| Crystal | Space group | System | Functional | Remark | Result | observed |
|---|---|---|---|---|---|---|
| Hg6CdS7 | R3m | - | PBEsol | - | compression modulus 60 GPa | - |
| Ti4Bi2SbAs5 | Pm | - | PET-MAD-S 1.6 (machine-learned potential) | - | V/N 19.7 Å³/atom | - |
| ordered Ga0.25In0.75P0.75Sb0.25 | Cm | - | PET-OMat-S (machine-learned potential) | - | formation energy from the elements -0.15 eV/atom | - |
| InGa4N5 | I-4m2 | - | HSE06 | - | CBM effective mass 0.17 m_0 | - |
| ZnRb2GeSe4 | I-42m | - | PBEsol | - | static relative permittivity 9.0 | - |
| SnNiMo | P63/mmc | fixed NbNiSn cell | r2SCAN | - | average nearest-neighbour interatomic distance 2.665 Å; average of the 14 shortest interatomic distances from the Mo site 2.927 Å | - |
| ZnY2Ge3 | P-6m2 | - | HSE06 | - | density of states within about 0.2 eV of the Fermi energy 0.231 states/eV per atom | - |
| Sr2MgPbTe4 | P2/m | - | GW (G0W0@PBEsol) | - | computed bandgap energy 2.51 eV | - |
| InSc2Se | R3m | - | mBEEF | - | V/N 22.6 Å³/atom | - |
| ScAu4 | I4/m | - | r2SCAN | - | density of states within about 0.2 eV of the Fermi energy 0.275 states/eV per atom | - |
| BaNiBiO6 | P312 | - | HSE06 | - | net magnetization 0.11 Bohr magnetons per atom | - |
| VNaOCl4 | C2 | - | HSE06+D3(BJ) | - | computed bandgap energy 2.49 eV | - |
| ordered Ba0.5Ca0.5Ga2O4 | Imm2 | at a pressure of 5 GPa | r2SCAN | - | lowest optical phonon frequency at Γ (imaginary shown as negative) 93.83 cm-1; orientationally averaged electronic relative permittivity ε_r,∞ 3.353; long-wavelength index of refraction (isotropic average) 1.831 | - |
| ordered TiSiTe0.5Se0.5 | P4mm | - | r2SCAN-L | doubtful: it relaxed to a cell whose proportions differ from the given one's by over 8% | formation energy from the elements -0.74 eV/atom | - |
| MoVN | Imma | fixed TiMoN cell | r2SCAN | - | density of states within about 0.2 eV of the Fermi energy 0.546 states/eV per atom; direction-averaged Drude plasma frequency 3.121 eV; direction-averaged ρλ 16.80 10⁻¹⁶ Ω m² | - |
| silicon(IV) oxide (SiO2) | Ibam | uniaxial [100] strain of -2.4% | PBEsol | - | V/N 13.0 Å³/atom | unstrained SiO2 (P3121): volume 12.58 Å³/atom (diffraction) |
| AlGa5P2As4 | R3 | - | LDA | - | computed bandgap energy 0.82 eV | - |
| Mn2CaAs2 | P-3m1 | (0001) plane strained biaxially by +1% | r2SCAN | not the ground state | lattice strain Δd/d_0 of the (0001) planes -0.627 % | - |
| CdFr2H4 | I4/mmm | shear strain of +3.6% between the [001] and [110] directions | PBEsol | - | strain energy 0.544 meV per atom; shear stress τ 0.244 GPa | - |
| Al3In4N7 | R3m | - | PET-MAD-S 1.6 (machine-learned potential) | without LO-TO splitting | highest optical phonon frequency at Γ 793 cm-1 | - |
| cubic sodium monosulfide | - | - | PBEsol | - | V/N 22.8 Å³/atom | volume 23.39 Å³/atom (diffraction) |
| Sc3Rh2In3 | P-62m | - | r2SCAN | - | density of states within about 0.2 eV of the Fermi energy 0.623 states/eV per atom | - |
| Mn3Nb2Ta | P4/mmm | - | PET-OMat-S (machine-learned potential) | without LO-TO splitting | highest optical phonon frequency at Γ 299 cm-1 | - |
| ordered CdSe0.2Te0.8 | R3m | - | Stillinger-Weber (force field) | - | elastic tensor component C44 19.68 GPa; polycrystalline Poisson's ratio ν (Hill average) 0.292; aggregate compressional wave velocity V_P 3.539 km/s; S-wave velocity of the polycrystalline material 1.917 km/s; Debye temperature from elastic constants 199.3 K | - |
| CsSbTeO6 | P312 | - | r2SCAN | - | static relative permittivity 6.7 | - |
| SrPt2Au3 | P6/mmm | - | r2SCAN | - | lowest optical phonon frequency at Γ (imaginary shown as negative) 45.91 cm-1 | - |
| AgCaSrSb | F-43m | - | AM05 | - | aggregate compressional wave velocity V_P 3.712 km/s; S-wave velocity of the polycrystalline material 2.174 km/s; Debye temperature from elastic constants 235.9 K | - |
| CuPO4 | I-4 | - | r2SCAN | - | V/N 11.9 Å³/atom | - |
| Al3PdSc2 | R-3m | - | HSE06 | without LO-TO splitting | highest optical phonon frequency at Γ 435 cm-1 | - |
| ordered Ba0.5Ca0.5N6 | Pm | - | vdW-DF | doubtful | m_h* (harmonic average over directions) 6.438 m_0 | - |
| Zn2Nb | Immm | fixed NbPd2 cell | r2SCAN | - | lowest optical phonon frequency at Γ (imaginary shown as negative) 104.2 cm-1 | - |
| ordered In0.25Ga0.75P0.5Sb0.5 | Pm | uniaxial strain ∥ [100]: -4.5%, transverse dimensions constant | r2SCAN | - | average nearest-neighbour interatomic distance 2.433 Å; shortest P–neighbor distance in the first coordination shell 2.354 Å; maximum first-shell P–neighbour separation r_max 2.496 Å | - |